First-principles data

crystal & space group & system & functional & remark & top zone-centre optical mode [cm-1] & measured \\
\hline
TaS2 (tantalum sulfide) & - & 2D sheet, in-plane strain: +1.5%, biaxial & PET-MAD-S 1.6 (machine-learned potential) & without LO-TO splitting & 371 & - \\
MgHgS2 (magnesium mercury sulfide) & #160 & - & SevenNet-l3i5 (machine-learned potential) & without LO-TO splitting & 301 & - \\
Sr2ScNbO6 & P4/mmm & - & MACE-MPA-0 (machine-learned potential) & without LO-TO splitting & 759 & - \\
Zn2SSe & #115 & - & DFT-PBE & without LO-TO splitting & 281 & - \\
HfTiNb2N4 (hafnium titanium niobium nitride) & #25 & - & PET-MAD-S 1.6 (machine-learned potential) & without LO-TO splitting & 674 & - \\
La2Si2O7 & Fd-3m & -1.6% uniaxial strain along [001] & MACE-MPA-0+D3(BJ) (machine-learned potential) & without LO-TO splitting & 689 & - \\
B2 WMo & - & - & MACE-MPA-0 (machine-learned potential) & without LO-TO splitting & 192 & - \\
Hg3SSeTe & #156 & - & SevenNet-0 (machine-learned potential) & without LO-TO splitting & 236 & - \\
Ge7Si & #156 & uniaxially strained by -2.25% along [11-20] & DFT-PBEsol & without LO-TO splitting & 393 & - \\
SnSi7 (tin silicide) & #38 & - & DFT-PBEsol & without LO-TO splitting & 487 & - \\
GeSi5 & #44 & P = 2 GPa & DFT (LDA) & without LO-TO splitting & 522 & - \\
cubic LaAlO3 & #221 & uniaxially strained by -2% along [110] & DFT-PBE & without LO-TO splitting & 677 & - \\
ScSb3Se4Te2 & R3m & - & DFT (LDA) & without LO-TO splitting & 250 & - \\
Ba2HfO4 & I4/mmm & - & DFT-PBE & without LO-TO splitting & 523 & - \\
In3Ga5N4As4 & #156 & - & PET-MAD-S 1.6 (machine-learned potential) & without LO-TO splitting & 635 & - \\
pyrite-type GeO2 & - & - & DFT-PBEsol & without LO-TO splitting & 685 & GeO2 (rutile, P42/mnm): highest zone-centre phonon 870 cm⁻¹ (single crystal, B2g, Raman) \\
Ga2Al2AsSb3 & Pm & - & MACE-MPA-0 (machine-learned potential) & without LO-TO splitting & 302 & - \\
Ga2AlP3 (gallium aluminum phosphide) & #119 & P = 4 GPa & DFT-PBE & without LO-TO splitting & 457 & - \\
tetragonal chalcocite (Cu2S) & - & uniaxially strained by -1% along [110] & DFT-r2SCAN & without LO-TO splitting & 325 & - \\
MgZnSe2 (magnesium zinc selenide) & #156 & - & vdW-DF2 & without LO-TO splitting & 282 & - \\
TiIn intermetallic & #123 & - & DFT-PBEsol & without LO-TO splitting & 240 & - \\
orthorhombic RuB2 & - & uniaxially strained by +1% along [001] & MACE-MPA-0 (machine-learned potential) & without LO-TO splitting & 699 & - \\
GeBi2Te4 & - & 2D sheet & WC & without LO-TO splitting & 163 & - \\
SnSi3 (tin silicide) & #160 & uniaxially strained by +3% along [0001] & CHGNet 0.3.0 (machine-learned potential) & without LO-TO splitting & 298 & - \\
rock-salt BaS & Fm-3m & +2% uniaxial strain along [110], other dimensions held & DFT-PBEsol & without LO-TO splitting & 150 & unstrained BaS (Fm-3m): highest zone-centre phonon 150 cm⁻¹ (infrared reflection TO mode) \\
Al4Se3S & #156 & - & PET-OMat-S+D3(BJ) (machine-learned potential) & without LO-TO splitting & 464 & - \\
rock-salt HfN & - & - & DFT-PBE & without LO-TO splitting & 490 & - \\
CdHgZn2Se4 & P3m1 & - & PET-OMAD-S (machine-learned potential) & without LO-TO splitting & 223 & - \\
beta-Ge3N4 & - & - & DFT-PBEsol & without LO-TO splitting & 890 & Ge3N4 (Fd-3m): highest zone-centre phonon 854 cm⁻¹ (polycrystal, Raman) \\
ZrSiO4 & P63mc & - & MACE-MPA-0 (machine-learned potential) & without LO-TO splitting & 980 & ZrSiO4 (zircon, tetragonal, I41/amd): highest zone-centre phonon 1008 cm⁻¹ (Raman spectroscopy) \\
GaAlAs2 (gallium aluminum arsenide) & #160 & -0.8% equibiaxial strain in (0001) & DFT-PBEsol & without LO-TO splitting & 373 & - \\
MoSeTe & #160 & +2.25% [1-100]/[11-20] shear strain & PBE+D3(BJ) & without LO-TO splitting & 316 & - \\